MgPdTe [P4/nmm] | the learned potential PET-MAD, at its own relaxed structure and not DFT's | equilibrium volume predicted by a machine-learned interatomic potential: 20.96 Å3/atom | MLFF-predicted E_form after MLFF relaxation: -0.646 eV atom⁻¹ | ML-potential decomposition energy (negative if stable, all structures relaxed with the same potential): 150 meV per atom
KV2O5 [Cmme] | the learned potential PET-OMATPES, at its own relaxed structure and not DFT's | equilibrium volume predicted by a machine-learned interatomic potential: 16.62 Å3/atom | MLFF-predicted E_form after MLFF relaxation: -2.505 eV atom⁻¹ | ML-potential decomposition energy (negative if stable, all structures relaxed with the same potential): 41 meV per atom
CsAgSbTe [P4/nmm] | the learned potential PET-MAD, at its own relaxed structure and not DFT's | equilibrium volume predicted by a machine-learned interatomic potential: 35.95 Å3/atom | MLFF-predicted E_form after MLFF relaxation: -0.464 eV atom⁻¹ | ML-potential decomposition energy (negative if stable, all structures relaxed with the same potential): 140 meV per atom
V2WO6 [Fdd2] | the learned potential PET-OMATPES, at its own relaxed structure and not DFT's | equilibrium volume predicted by a machine-learned interatomic potential: 11.13 Å3/atom | MLFF-predicted E_form after MLFF relaxation: -2.372 eV atom⁻¹ | ML-potential decomposition energy (negative if stable, all structures relaxed with the same potential): 124 meV per atom [experimental value: V2WO6 (P42/mnm): volume = 10.54 Å³/atom (diffraction)]
HgCo2Te3 [R-3] | the learned potential PET-OMATPES, at its own relaxed structure and not DFT's | equilibrium volume predicted by a machine-learned interatomic potential: 21.23 Å3/atom | MLFF-predicted E_form after MLFF relaxation: 0.000 eV atom⁻¹ | ML-potential decomposition energy (negative if stable, all structures relaxed with the same potential): 165 meV per atom
TiAl3B2 [P3m1] | the learned potential PET-MAD, at its own relaxed structure and not DFT's | equilibrium volume predicted by a machine-learned interatomic potential: 12.58 Å3/atom | MLFF-predicted E_form after MLFF relaxation: -0.473 eV atom⁻¹ | ML-potential decomposition energy (negative if stable, all structures relaxed with the same potential): 86 meV per atom
Gd7Lu2O3N7 [R3m] | the learned potential PET-OMATPES, at its own relaxed structure and not DFT's | equilibrium volume predicted by a machine-learned interatomic potential: 14.83 Å3/atom | MLFF-predicted E_form after MLFF relaxation: -2.312 eV atom⁻¹ | ML-potential decomposition energy (negative if stable, all structures relaxed with the same potential): 78 meV per atom
Pb2FeCl2F4 [I4/mmm] | the learned potential PET-OMATPES, at its own relaxed structure and not DFT's | equilibrium volume predicted by a machine-learned interatomic potential: 18.60 Å3/atom | MLFF-predicted E_form after MLFF relaxation: -2.064 eV atom⁻¹ | ML-potential decomposition energy (negative if stable, all structures relaxed with the same potential): 79 meV per atom
Cs2NiSnCl6 [Fm-3m] | the learned potential PET-OMATPES, at its own relaxed structure and not DFT's | equilibrium volume predicted by a machine-learned interatomic potential: 28.42 Å3/atom | MLFF-predicted E_form after MLFF relaxation: -1.597 eV atom⁻¹ | ML-potential decomposition energy (negative if stable, all structures relaxed with the same potential): 36 meV per atom
Mo3N4S7Cl4 [P1] | the learned potential PET-MAD, at its own relaxed structure and not DFT's | equilibrium volume predicted by a machine-learned interatomic potential: 25.68 Å3/atom | MLFF-predicted E_form after MLFF relaxation: -0.591 eV atom⁻¹ | ML-potential decomposition energy (negative if stable, all structures relaxed with the same potential): 73 meV per atom
Li3Be2Ga2F13 [P3] | the learned potential PET-MAD, at its own relaxed structure and not DFT's | equilibrium volume predicted by a machine-learned interatomic potential: 11.61 Å3/atom | MLFF-predicted E_form after MLFF relaxation: -3.127 eV atom⁻¹ | ML-potential decomposition energy (negative if stable, all structures relaxed with the same potential): 62 meV per atom
Ca2FeGa6 [Fm-3m] | the learned potential PET-OMATPES, at its own relaxed structure and not DFT's | equilibrium volume predicted by a machine-learned interatomic potential: 18.83 Å3/atom | MLFF-predicted E_form after MLFF relaxation: -0.376 eV atom⁻¹ | ML-potential decomposition energy (negative if stable, all structures relaxed with the same potential): 69 meV per atom
RbPbCl3 [Pmc21] | the learned potential PET-MAD, at its own relaxed structure and not DFT's | equilibrium volume predicted by a machine-learned interatomic potential: 30.72 Å3/atom | MLFF-predicted E_form after MLFF relaxation: -1.726 eV atom⁻¹ | ML-potential decomposition energy (negative if stable, all structures relaxed with the same potential): 42 meV per atom
Mn3Ni2Be4Tl [I4/mmm] | the learned potential PET-OMATPES, at its own relaxed structure and not DFT's | equilibrium volume predicted by a machine-learned interatomic potential: 12.36 Å3/atom | MLFF-predicted E_form after MLFF relaxation: -0.163 eV atom⁻¹ | ML-potential decomposition energy (negative if stable, all structures relaxed with the same potential): 116 meV per atom
Y2Th5O13 [P1] | the learned potential PET-MAD, at its own relaxed structure and not DFT's | equilibrium volume predicted by a machine-learned interatomic potential: 14.92 Å3/atom | MLFF-predicted E_form after MLFF relaxation: -4.073 eV atom⁻¹ | ML-potential decomposition energy (negative if stable, all structures relaxed with the same potential): 22 meV per atom
Tc2N [Cmcm] | the learned potential PET-MAD, at its own relaxed structure and not DFT's | equilibrium volume predicted by a machine-learned interatomic potential: 12.16 Å3/atom | MLFF-predicted E_form after MLFF relaxation: 0.110 eV atom⁻¹ | ML-potential decomposition energy (negative if stable, all structures relaxed with the same potential): 327 meV per atom
Li3Fe3U2O12 [I-4m2] | the learned potential PET-OMATPES, at its own relaxed structure and not DFT's | equilibrium volume predicted by a machine-learned interatomic potential: 10.98 Å3/atom | MLFF-predicted E_form after MLFF relaxation: -2.354 eV atom⁻¹ | ML-potential decomposition energy (negative if stable, all structures relaxed with the same potential): 93 meV per atom
NaCaLaSb2 [P2/m] | the learned potential PET-MAD, at its own relaxed structure and not DFT's | equilibrium volume predicted by a machine-learned interatomic potential: 33.75 Å3/atom | MLFF-predicted E_form after MLFF relaxation: -1.117 eV atom⁻¹ | ML-potential decomposition energy (negative if stable, all structures relaxed with the same potential): 73 meV per atom
TiTa4ReTe4 [C2/m] | the learned potential PET-MAD, at its own relaxed structure and not DFT's | equilibrium volume predicted by a machine-learned interatomic potential: 23.13 Å3/atom | MLFF-predicted E_form after MLFF relaxation: -0.395 eV atom⁻¹ | ML-potential decomposition energy (negative if stable, all structures relaxed with the same potential): 96 meV per atom
KSbTeSe [R3m] | the learned potential PET-MAD, at its own relaxed structure and not DFT's | equilibrium volume predicted by a machine-learned interatomic potential: 32.76 Å3/atom | MLFF-predicted E_form after MLFF relaxation: -0.705 eV atom⁻¹ | ML-potential decomposition energy (negative if stable, all structures relaxed with the same potential): 30 meV per atom
ScSb2S4I [P2_1/m] | the learned potential PET-MAD, at its own relaxed structure and not DFT's | equilibrium volume predicted by a machine-learned interatomic potential: 29.46 Å3/atom | MLFF-predicted E_form after MLFF relaxation: -0.890 eV atom⁻¹ | ML-potential decomposition energy (negative if stable, all structures relaxed with the same potential): 27 meV per atom
Nb4O7I6 [Cm] | the learned potential PET-MAD, at its own relaxed structure and not DFT's | equilibrium volume predicted by a machine-learned interatomic potential: 24.62 Å3/atom | MLFF-predicted E_form after MLFF relaxation: -1.838 eV atom⁻¹ | ML-potential decomposition energy (negative if stable, all structures relaxed with the same potential): 72 meV per atom
K4SmRhZn2 [P-3m1] | the learned potential PET-OMat, at its own relaxed structure and not DFT's | equilibrium volume predicted by a machine-learned interatomic potential: 43.12 Å3/atom | MLFF-predicted E_form after MLFF relaxation: -0.188 eV atom⁻¹ | ML-potential decomposition energy (negative if stable, all structures relaxed with the same potential): 89 meV per atom
V3SbTe3 [P6_3/m] | the learned potential PET-OMATPES, at its own relaxed structure and not DFT's | equilibrium volume predicted by a machine-learned interatomic potential: 26.74 Å3/atom | MLFF-predicted E_form after MLFF relaxation: -0.453 eV atom⁻¹ | ML-potential decomposition energy (negative if stable, all structures relaxed with the same potential): 46 meV per atom
Ba2CoFeO5 [P4/mmm] | the learned potential PET-OMATPES, at its own relaxed structure and not DFT's | equilibrium volume predicted by a machine-learned interatomic potential: 14.21 Å3/atom | MLFF-predicted E_form after MLFF relaxation: -2.107 eV atom⁻¹ | ML-potential decomposition energy (negative if stable, all structures relaxed with the same potential): 91 meV per atom
KCuHgC3N3 [Cm] | the learned potential PET-MAD, at its own relaxed structure and not DFT's | equilibrium volume predicted by a machine-learned interatomic potential: 20.31 Å3/atom | MLFF-predicted E_form after MLFF relaxation: 0.167 eV atom⁻¹ | ML-potential decomposition energy (negative if stable, all structures relaxed with the same potential): 337 meV per atom
Ba2CoVO6 [P4bm] | the learned potential PET-OMATPES, at its own relaxed structure and not DFT's | equilibrium volume predicted by a machine-learned interatomic potential: 12.50 Å3/atom | MLFF-predicted E_form after MLFF relaxation: -2.519 eV atom⁻¹ | ML-potential decomposition energy (negative if stable, all structures relaxed with the same potential): 150 meV per atom
TiAuAl [F-43m] | the learned potential PET-MAD, at its own relaxed structure and not DFT's | equilibrium volume predicted by a machine-learned interatomic potential: 18.69 Å3/atom | MLFF-predicted E_form after MLFF relaxation: -0.452 eV atom⁻¹ | ML-potential decomposition energy (negative if stable, all structures relaxed with the same potential): 78 meV per atom
InSb2Se3 [P-3m1] | the learned potential PET-MAD, at its own relaxed structure and not DFT's | equilibrium volume predicted by a machine-learned interatomic potential: 30.35 Å3/atom | MLFF-predicted E_form after MLFF relaxation: -0.375 eV atom⁻¹ | ML-potential decomposition energy (negative if stable, all structures relaxed with the same potential): 32 meV per atom
AgFe2OF5 [Pmma] | the learned potential PET-OMATPES, at its own relaxed structure and not DFT's | equilibrium volume predicted by a machine-learned interatomic potential: 12.66 Å3/atom | MLFF-predicted E_form after MLFF relaxation: -2.052 eV atom⁻¹ | ML-potential decomposition energy (negative if stable, all structures relaxed with the same potential): 38 meV per atom
KCuHg3S4 [Cm] | the learned potential PET-MAD, at its own relaxed structure and not DFT's | equilibrium volume predicted by a machine-learned interatomic potential: 24.45 Å3/atom | MLFF-predicted E_form after MLFF relaxation: -0.433 eV atom⁻¹ | ML-potential decomposition energy (negative if stable, all structures relaxed with the same potential): 44 meV per atom
Gd2U3O12 [P-3m1] | the learned potential PET-OMATPES, at its own relaxed structure and not DFT's | equilibrium volume predicted by a machine-learned interatomic potential: 13.80 Å3/atom | MLFF-predicted E_form after MLFF relaxation: -3.396 eV atom⁻¹ | ML-potential decomposition energy (negative if stable, all structures relaxed with the same potential): 93 meV per atom